First-principles data

1. In3NPAs (Imm2, orthorhombic), (100) face, 8.0 Å film: DFT (PBE) electron work function 4.7 eV
2. NbC, slab model of the (001) surface, about 9 Å thick, with Hf for the outermost Nb: DFT-LDA electron work function 3.9 eV
3. PdNiSi2 (Pmmn), (010) surface, 4.9 Å film: DFT (PBEsol) electron work function 4.5 eV
4. D022 Pd3Ta (I4/mmm, tetragonal), (100) face, 3.9 Å film: DFT (PBE) electron work function 4.9 eV
5. CoSc3C4 (Immm, orthorhombic), (100) face, 6.8 Å film: r2SCAN meta-GGA electron work function 3.7 eV
6. C, sheet: SCAN electron work function 4.3 eV
7. rock-salt ZrN (Fm-3m, cubic), (001) face, 13.7 Å film: DFT (PBEsol) electron work function 2.4 eV [measured: ZrN (Fm-3m): work function = 3.9 eV]
8. TaP (P-6m2, hexagonal), (11-20) face, 16.4 Å film: RPBE electron work function 4.0 eV
9. Fe2LaAsN (Cmcm, orthorhombic), (100) face, 7.7 Å film: DFT (PBEsol) (remark: doubtful) electron work function 3.7 eV
10. Co2Rh (P-3m1, trigonal), (10-10) face, 6.8 Å film: DFT (PBE) electron work function 4.6 eV
11. RuRe (P-3m1, trigonal), (10-10) face, 7.1 Å film: DFT (PBEsol) electron work function 4.9 eV
12. AgNi2MgGe2 (Pmn21, orthorhombic), (100) face, 8.1 Å film: DFT (PBE) electron work function 4.4 eV
13. NbMoAs2 (P-3m1, trigonal), (10-10) face, 11.5 Å film: r2SCAN+SOC electron work function 4.6 eV
14. Ag2Mg (Cmcm, orthorhombic), (001) face, 11.9 Å film: r2SCAN meta-GGA (remark: doubtful: the k-mesh, or the interpolation on it, may be too coarse) electron work function 4.3 eV
15. PtIrSi2 (Pmn21), (100) surface, 5.3 Å film: DFT (PBEsol) electron work function 4.9 eV
16. ZrNb3C2N2 (P3m1), (11-20) surface, 4.6 Å film: DFT (PBEsol) electron work function 3.8 eV
17. Sn8AuPd (C222, orthorhombic), (010) face, 11.5 Å film: r2SCAN meta-GGA electron work function 4.1 eV
18. In3GaSe3S, Pb substituting for In (next to 1 In and 3 Se) in a sheet, 16.7% Pb: r2SCAN+rVV10 (remark: doubtful) electron work function 4.5 eV
19. CdLiO2 (R-3m, rhombohedral), (11-20) face, 8.0 Å film: DFT (PBEsol) electron work function 5.5 eV
20. PtTe2 (P-3m1), (11-20) surface, 6.1 Å film: DFT-LDA electron work function 5.1 eV [measured: PtTe2 (1T, P-3m1): work function = 4.65 eV (single crystal, (001) face, ultraviolet photoelectron spectroscopy)]
21. ZrSnS2Se2 (Pm), sheet, 1 layer: DFT-LDA (remark: doubtful) electron work function 6.2 eV
22. HfZrN2 (C2/m), (010) surface, 8.1 Å film: revPBE electron work function 2.6 eV
23. GeSe2, Al dopant on a Ge site in a sheet, 25% Al: DFT (PBEsol) electron work function 5.3 eV
24. ordered ZrSi0.5Ge0.5 (Pmn21, orthorhombic), (010) face, 7.0 Å film: r2SCAN meta-GGA electron work function 2.6 eV